C24H10F10Hg (P-1): calculated and measured properties

### Volume
| source | value | notes |
|---|---|---|
| r2SCAN+rVV10 | 10.74 Å³/atom | calculated |
| experiment | 11.86 Å³/atom | 293 K, diffraction |